Calculations on orthorhombic BaCaPb (#62) (-1% equibiaxial strain in (100)) with SevenNet-l3i5+D3(BJ) (machine-learned potential) yield a volume of 37.7 Å³ per atom.

Calculations on orthorhombic CoNi3Al4 (#47) (+1% equibiaxial strain in (100)) with DFT-r2SCAN yield a volume of 11.7 Å³ per atom.

With DFT-r2SCAN, we obtain for Cu4InGaAl2S8 (Amm2) a volume of 19.0 Å³ per atom.

With DFT-r2SCAN, we obtain for CuInS2 (P1) a volume of 21.2 Å³ per atom. As measured, CuInS2 (I-42d) has a volume of 21.04 Å³/atom (diffraction).